When BeCd$_4$Se$_3$Te$_2$ in Imm2 is calculated with SevenNet-l3i5 (machine-learned potential) (remark: without LO-TO splitting), the highest Γ-point phonon frequency is 414 cm^-1. We ran r2SCAN on La$_2$FeGaC in P4/mmm and found that its density of states within about 0.2 eV of the Fermi energy is 0.792 states/eV per atom, its spin polarisation near the Fermi level is -15.80 % and its largest atomic spin magnetic moment is 1.958 μ_B. When Rb$_3$Na$_3$Cd$_6$AsP$_5$ in P31m is calculated with PBEsol (remark: doubtful: the gap is so narrow that the bands may be inverted), the m$_e$* is 0.04 m0. When HfNb$_2$Cu in P4/mmm is calculated with HSE06 (remark: doubtful), the mean carrier speed at the Fermi energy is 4.834 10⁵ m/s. We ran r2SCAN on Nb$_2$Mn$_3$Co in R$\bar{3}$m and found that its average volume per atom is 13 Å³/atom. When Mn2CoGe in P4/mmm (-1.5% biaxial strain in the (001) plane) is calculated with rVV10, the magnetic moment per atom is 1.3 μB per atom. When unstrained Mn2CoGe (F-43m) is measured, the saturation moment per atom is 0.7475 μB (polycrystal, 5 K, SQUID). We ran PBEsol+D3(BJ) on CdSr$_2$O$_3$ in C2/c (remark: doubtful: it includes the strain energy of another functional's geometry) and found that its relative energy E$_{rel}$ (reference: Immm ordering) is 2.154 meV/atom. We ran r2SCAN on 1T-palladium ditelluride (under +0.75% shear between [0001] and [1$\bar{1}$00]) (remark: doubtful) and found that its mean carrier speed at the Fermi energy is 6.247 10⁵ m/s. We ran r2SCAN on NbCr$_4$Mo$_2$ in R$\bar{3}$m and found that its calculated bandgap is 0.0 eV. When CuInSn$_6$ in R$\bar{3}$ is calculated with optB88-vdW, the average volume per atom is 27 Å³/atom. When ordered Ga$_{0.25}$Al$_{0.75}$P$_{0.75}$As$_{0.25}$ in P3m1 is calculated with PBEsol+D3(BJ), the average volume per atom is 21 Å³/atom. When Mg2TeSe5 in C2/c is calculated with r2SCAN, the average distance from the Se site to its first coordination shell is 2.707 angstrom. We ran PBEsol on Ca$_3$MgC$_4$N$_8$ in R$\bar{3}$m and found that its bulk modulus B$_0$ is 79 GPa. We ran HSE06+D3 on ordered GaTe$_{0.5}$Se$_{0.5}$ in P$\bar{3}$m1 (P$\bar{3}$m1 site ordering, fraction of unlike pairs = 17%) and found that its calculated bandgap is 1.0 eV. Experiment gives GaTe0.5Se0.5 (alloy, monoclinic, C2/m) a band gap of 1.8 eV (nanostructure, photoluminescence). When K$_5$AgO$_2$Se in P4/mmm (-2% [001] uniaxial strain) is calculated with PET-OMat-S+D3(BJ) (machine-learned potential), the E$_{strain}$ is 2.129 meV/atom and the longitudinal stress in uniaxial tension (+) or compression (−) is -1.232 GPa. When Si$_{13}$C in I$\bar{4}$m2 is calculated with r2SCAN, the heat of formation is 0.1 eV per atom. We ran N12 on Cs$_2$Mg$_2$KTlTe$_4$ in Cm (under +1.5% shear between [100] and [010]) and found that its calculated E$_g$^dir is 1.750 eV. We ran HSE06+BSE on C$_2$H$_6$N$_{10}$S$_2$ in P$\bar{1}$ and found that its lowest direct exciton binding energy is 1.331 eV and its E$_{opt}$ (first bright exciton) is 2.186 eV. We ran PBEsol on AgCd2InSe4 in Cm and found that its average volume per atom is 28 Å³/atom. When ordered Ta$_{1.5}$Nb$_{0.5}$O$_5$ in Cm (under an applied pressure of 4 GPa) is calculated with vdW-DF (remark: doubtful), the m$_e$* is 0.46 m0. We ran HSE06 on HfFe$_2$O in Cmmm (magnetic configuration: parallel) and found that its magnetic moment per atom is 1.4 μB per atom. We ran PBEsol on Mn6B2Si in Immm (-0.8% biaxial strain in the (100) plane) and found that its density of states within about 0.4 eV of the Fermi energy is 1.094 states/eV per atom, its E$_{strain}$ is 2.119 meV/atom and its average in-plane stress (σ$_{xx}$ + σ$_{yy}$)/2 (tensile > 0) is -4.496 GPa. We ran PBEsol on RbTl$_2$TaSe$_4$ in I$\bar{4}$2m and found that its directionally averaged hole effective mass (harmonic mean) is 0.536 m0, its G$_{Hill}$ is 5.69 GPa, its Young's modulus E in the Hill approximation is 15.61 GPa, its elastic constant C$_{11}$ is 54.04 GPa and its elastic constant C$_{12}$ is 9.10 GPa. We ran vdW-DF3-opt1 on Pd$_2$S$_3$ in R$\bar{3}$m and found that its density of states within about 0.2 eV of the Fermi energy is 0.552 states/eV per atom. We ran PBEsol on Rh$_5$Ni in Cmmm and found that its average volume per atom is 13 Å³/atom. When ordered Ga$_{0.375}$Al$_{0.625}$P$_{0.125}$As$_{0.875}$ in Pm (+1.6% strain along [001], no Poisson relaxation) is calculated with HSEsol, the calculated bandgap is 1.8 eV. We ran MACE-MPA-0 (machine-learned potential) on Y$_4$PdNi$_2$Zn in R$\bar{3}$m and found that its G$_{Hill}$ is 28.64 GPa, its Young's modulus E in the Hill approximation is 76.26 GPa, its elastic constant C$_{11}$ is 112.9 GPa, its elastic constant C$_{12}$ is 57.65 GPa, its elastic constant C$_{13}$ is 56.06 GPa and its elastic constant C$_{33}$ is 112.8 GPa. We ran r2SCAN on MgSc5Mn3Ni3 in Imm2 and found that its mass per unit volume is 4.689 g/cm^3, its mean nearest-neighbor separation is 2.780 angstrom, its length of lattice vector a is 4.614 angstrom, its unit cell dimension b is 13.83 angstrom, its cell parameter along the c axis is 6.549 angstrom and its avg. NN distance at the Mn site (14 neighbors) is 3.017 angstrom. When AuAg in R-3m is calculated with r2SCAN, the density of states within about 0.2 eV of the Fermi energy is 0.266 states/eV per atom, the mean carrier speed at the Fermi energy is 13.98 10⁵ m/s, the G$_{Hill}$ is 26.66 GPa, the Young's modulus E in the Hill approximation is 74.84 GPa, the energy relative to the I41/amd phase is 16.16 meV/atom and the Poisson's ratio (Voigt–Reuss–Hill average) is 0.404. We ran PET-OMat-S (machine-learned potential) on TiNbCu$_4$Al$_2$ in P4/mmm ((001) plane strained biaxially by +1%) and found that its E$_{strain}$ is 1.044 meV/atom and its average in-plane stress (σ$_{xx}$ + σ$_{yy}$)/2 (tensile > 0) is 1.202 GPa. We ran B3PW91 on FrNa2LiCu2P2 in C2/m (at 4 GPa) (remark: doubtful) and found that its energy at which optical absorption first reaches 10 per micrometre is 2.163 eV, its reflectivity at 589 nm is 32.15 %, its refractive index n (λ = 589 nm) is 3.574, its k at 589 nm is 0.384, its refractive index n (λ = 193 nm) is 1.552 and its k at 193 nm is 1.835. We ran LDA on Mg$_3$PtAu$_2$ in P4/mmm and found that its lowest optical-branch frequency at the BZ center (negative for an imaginary mode) is 68.55 cm^-1.